Simulation summary

According to DFT (LDA), CsAgO2 (space group C2/c) has a lowest ω_opt(Γ) (< 0 if imaginary) of 53.76 cm⁻¹. At the PET-OMat-S (machine-learned potential) level, AgCuMnSiTe4 (space group I-4) shows a lowest ω_opt(Γ) (< 0 if imaginary) of 41.43 cm⁻¹. According to DFT-HSE06, InGaNSb (space group Pmn21) (remark: doubtful: it includes the strain energy of another functional's geometry) has an enthalpy of formation of 0.0 eV atom⁻¹. According to MACE-MPA-0 (machine-learned potential), CdMg2S2O (space group Cm) has a volume of 20 Å3/atom. According to PBEsol+U, Y2CuZnP2O2 (space group P-4m2) has a mean density of states in a window of roughly ±0.2 eV centred on E_F of 0.230 states/eV per atom. According to DFT (LDA), WAl2Cu (space group P4/mmm) has a volume of 14 Å3/atom. According to rev-vdW-DF2, Cr2GaC (space group C2/m) has a net magnetic moment μ of 0.4 Bohr magnetons per atom. At the EAM (force field) level, A15 W ((110) in-plane biaxial strain of +2.4%) shows a volume of 16 Å3/atom. As measured, unstrained W (Pm-3n) has a volume of 16.42 Å³/atom (diffraction).